Compound  Space group  System  Method  Remark  EA [eV]  measured
RbK2H2F  I4/mmm  (001) surface, 8.4 Å film  DFT (LDA)  -  1.0  -
ZnMoN2  P63/mmc  (11-20) surface, 5.8 Å film  r²SCAN+rVV10  -  3.9  -
MgPbSnS3  P3m1  (11-20) surface, 9.9 Å film  HISS  -  3.4  -
indium antimonide  P42/mnm, #136  (001) slab, 11.6 Å thin film  DFT (LDA)  -  4.6  InSb (zincblende, F-43m): electron affinity 4.59 eV (298 K)
Ga3NPSb  P3m1, #156  (11-20) slab, 7.5 Å thin film  hybrid DFT (HSE06)  -  4.2  -
SrAl2Te4  -  (100)-oriented slab, around 12 Å in thickness, indices relative to the ordered structure's axes, outermost Te exchanged for Se  HSEsol  -  3.3  -
barium titanate  C2/m, #12  (001) slab, 12.1 Å thin film  DFT (r2SCAN)  -  2.5  BaTiO3 (phase not stated): electron affinity 3.82 eV (conduction band minimum relative to vacuum)
K4AgCl5  I4, #79  (100) slab, 19.1 Å thin film  DFT (r2SCAN)  -  1.8  -
ordered Mg0.2Cd0.8Se  -  (010)-oriented slab, approx. thickness: 9 Å, orientation: {110} (parent cubic basis)  HISS  -  3.8  -
Ca2SnTe3  Immm, #71  (100) slab, 8.9 Å thin film  DFT (r2SCAN)  -  2.9  -
NaMg2AlSe4  I-42m, #121  (100) slab, 12.6 Å thin film  DFT-PBEsol  -  4.2  -
Li2PdI6  -  K substituting for Li in a sheet, 1 in 8  r²SCAN+rVV10  -  5.5  -
InAlAsSb  R3m, #160  (11-20) slab, 4.3 Å thin film  DFT (r2SCAN)  -  3.6  -
ilmenite-type ZnGeO3  R-3  (10-11) surface, 4.1 Å film  DFT-PBEsol  -  4.4  -
Al6AsSb5  C2  (100) surface, 19.3 Å film  TPSS  -  4.2  -
germanium disulfide  Fdd2, #43  (010) slab, 9.4 Å thin film  hybrid DFT (HSE06)  -  4.4  -
Hf2ZrSnS8  Pm, #6  2D form, 2 layers thick  rev-vdW-DF2  -  5.9  -
germanium monosulfide  P3m1, #156  2D form, 3 layers thick  HSEsol  doubtful  5.8  GeS (Pnma): electron affinity 4.11 eV (photoemission ionisation energy minus band gap)
lithium aluminum selenide  I-42d, #122  (110) slab, 10.3 Å thin film  hybrid DFT (HSE06)  -  3.1  -
lithium borocarbide  P63/mmc, #194  (11-20) slab, 5.5 Å thin film  revTPSS  -  3.2  -
Bi2SeO6  Ccce  (110) surface, 10.7 Å film  DFT-PBEsol  -  4.0  -
Fr2MgF4  I4/mmm, #139  (100) slab, 8.4 Å thin film  hybrid DFT (HSE06)  -  1.0  -
Ga2AlAs3  P31m  (10-10) surface, 6.0 Å film  hybrid DFT (HSE06)  -  4.3  -
KAs2  C2/m, #12  (110) slab, 13.7 Å thin film  DFT (LDA)  -  3.5  -
Rb2Cu2ZrS4  C2/m, #12  (010) slab, 5.7 Å thin film  DFT-PBEsol  -  2.5  -
strontium hexafluorogermanate  Fm-3m, #225  (110) slab, 11.9 Å thin film  hybrid DFT (HSE06)  -  2.7  -
Li5CuO4  P-1, #2  (100) slab, 6.6 Å thin film  PBEsol+U+D3(BJ)  -  3.1  -
SnGeSTe  Pm, #6  2D form, 2 layers thick  DFT (r2SCAN)  doubtful  4.7  -
CdIn4Sb4S  R3m  (11-20) surface, 9.1 Å film  DFT (r2SCAN)  -  3.7  -
CsSnFBr2  P21/m  (010) surface, 8.7 Å film  HISS+SOC  doubtful: the cells may differ in a second way, such as a distortion that only some of them made, so their differences needn't come from the stated change  2.2  -
BaScAuSe3  P21/m  (010) surface, 4.1 Å film  DFT (LDA)  -  3.9  -
CdHgTe2  Pnma  (001) surface, 6.0 Å film  HSE12s  -  3.8  -